Calculated properties

1. TiNb<sub>2</sub>Au<sub>2</sub> (I4mm): PBEsol smallest principal value of the phonon-limited resistivity tensor at 300 K 26.28 μΩ-cm, ρ<sub>max</sub>/ρ<sub>min</sub> over crystal directions 2.44, phonon-limited electrical resistivity at 77 K from the Ziman formula 5.06 μΩ-cm, temperature coefficient of resistivity (TCR) due to electron-phonon scattering at 300 K 0.36 % per K, Drude transport lifetime τ<sub>tr</sub> at T = 300 K 11.7 fs, DFT-PBEsol intraband plasma frequency 3.58 eV
2. ScTiAl<sub>2</sub> (I4/mmm): r2SCAN E<sub>form</sub> -0.5 eV/atom
3. B2 LiCl: r2SCAN+rVV10 volume per atom 17 Å³ per atom; vs expt.: LiCl (Fm-3m): volume = 17.00 Å³/atom (diffraction)
4. CsTeO2F (Cm): r2SCAN magnetic moment per atom 0.0 μB per atom
5. AgC<sub>4</sub>N<sub>3</sub> (Cmcm): r2SCAN calculated direct band gap 4.07 eV
6. AuBr<sub>3</sub> (I4/mcm): r2SCAN+rVV10 volume per atom 31 Å³ per atom; vs expt.: AuBr3 (P21/c): volume = 30.66 Å³/atom (diffraction)
7. In<sub>2</sub>Ge<sub>3</sub>O<sub>2</sub> (P-42<sub>1</sub>m): r2SCAN volume per atom 21 Å³ per atom
8. Na<sub>2</sub>Zn<sub>3</sub>SnAs<sub>4</sub> (Cm): r2SCAN −ε<sub>1</sub>/ε<sub>2</sub> at 633 nm 0.00, optical reflectivity at a wavelength of 633 nm 35 %, T<sub>vis</sub> (daylight, 10 nm thick film) 45 %, polarization contrast in reflectance at 633 nm 4 points
9. RbRuP (P4/nmm): phonons alone in r2SCAN, at 300 K r2SCAN electron mean free path at 300 K 13.1 nm
10. CsLaO<sub>2</sub> (P6<sub>3</sub>/mmc): r2SCAN density ρ 5.96 g/cm3, energy relative to competing phases -75 meV atom⁻¹, cohesive energy 5.37 eV/atom
11. CdAsP (I2<sub>1</sub>2<sub>1</sub>2<sub>1</sub>): HSE06 calculated E<sub>g</sub> 1.2 eV
12. MnP-type WP (Pnma): PET-OMAD, quasi-harmonic to first order (on a structure that the potential relaxed and DFT didn't) orientationally averaged coefficient of linear thermal expansion α at 300 K from a machine-learned interatomic potential 4.6 ppm/°C, MLIP-predicted mean CLTE, 300 K to 1000 K 5.1 ppm/°C, mean Grüneisen constant at 300 K using a machine-learned force field 1.16, MLIP-predicted coefficient of thermal expansion α<sub>a</sub> at 300 K 7.0 ppm/°C, linear thermal expansion coefficient along the b axis at 300 K from a machine-learned potential -9.5 ppm/°C, α<sub>c</sub> (300 K, MLIP) 16.4 ppm/°C
13. Na<sub>2</sub>Ca(CO<sub>3</sub>)<sub>2</sub> (P1): r2SCAN density ρ 2.60 g/cm3, cohesive energy 5.42 eV/atom; vs expt.: Na2Ca(CO3)2 (nyerereite, Cmc21): density = 2.417 g/cm³
14. HfGeTe<sub>3</sub> (C2/m): r2SCAN+rVV10 volume per atom 30 Å³ per atom
15. AlGeO<sub>3</sub> (P-31m): r2SCAN+rVV10 with independent particles and G0W0's gap, at long wavelengths Δn(ω→0) in the IPA 0.027, zero-frequency IPA refractive index n(0) 1.73
16. Pd<sub>2</sub>Ga<sub>3</sub> (P-3m1): r2SCAN spectral bandwidth of optical hyperbolicity 0.00 eV, CIELAB chroma C*<sub>ab</sub> 2, CIE 1976 lightness (L*) 80, a* value -1, CIELAB b* 2, plasma energy (minimum over polarisation directions) 4.57 eV
17. Zn<sub>3</sub>ONBr (P3m1): r2SCAN+rVV10 density ρ 5.38 g/cm3, energy relative to competing phases 310 meV atom⁻¹, cohesive energy 2.96 eV/atom, electronic DOS g(E<sub>F</sub>) 0.16 per eV per atom
18. PdBe<sub>4</sub>Cd (F-43m): r2SCAN magnetic moment per atom 0.0 μB per atom
19. CsK<sub>2</sub>Au<sub>3</sub>Bi<sub>2</sub> (R-3m): r2SCAN+rVV10 largest principal effective mass of holes 0.53 mₑ, VB1–VB2 splitting at the VBM 0.49 eV, smallest splitting between the lowest and next conduction bands near the conduction band minimum 0.77 eV, smallest energy separation to the next band among states near the valence band maximum 0.22 eV, average effective mass of the heavier carrier 0.35 mₑ, electron–hole directional contrast 10.5
20. MoPtGe (Pnma): r2SCAN volume per atom 15 Å³ per atom
21. LuTiB<sub>4</sub> (P6/mmm): r2SCAN volume per atom 10 Å³ per atom
22. ScNb<sub>3</sub>S<sub>8</sub> (P-3m1): r2SCAN magnetic moment per atom 0.0 μB per atom
23. MgMn2As2 (P-3m1): r2SCAN+rVV10 largest atomic magnetic moment 3.97 Bohr magnetons, spontaneous magnetization 0.00 T, E(lowest non-FM order) − E(FM) -355.1 meV per magnetic atom
24. NaScS2 (P63/mmc): r2SCAN density ρ 2.70 g/cm3, energy relative to competing phases 20 meV atom⁻¹, cohesive energy 4.75 eV/atom
25. ilmenite TiSnO<sub>3</sub>: r2SCAN density ρ 4.43 g/cm3, energy relative to competing phases 11 meV atom⁻¹, cohesive energy 5.84 eV/atom
26. CaBi<sub>2</sub>Br<sub>2</sub> (P-3m1): HSE06 calculated E<sub>g</sub> 1.0 eV
27. CaMoN<sub>2</sub> (P6<sub>3</sub>/mmc): HSE06 calculated direct band gap 1.72 eV
28. Sr<sub>13</sub>Sn<sub>5</sub>Te<sub>18</sub> (Cm): r2SCAN+rVV10 calculated E<sub>g</sub> 1.3 eV
29. La4Ti3O12 (R-3): r2SCAN magnetic moment per atom 0.0 μB per atom
30. NaZnP (P4/nmm): r2SCAN density ρ 3.56 g/cm3, energy relative to competing phases 21 meV atom⁻¹, cohesive energy 2.51 eV/atom
31. InSnF<sub>5</sub> (P4): r2SCAN+rVV10 magnetic moment per atom 0.0 μB per atom
32. Rb<sub>2</sub>HfI<sub>6</sub> (I4/m): HSE06 calculated direct band gap 3.20 eV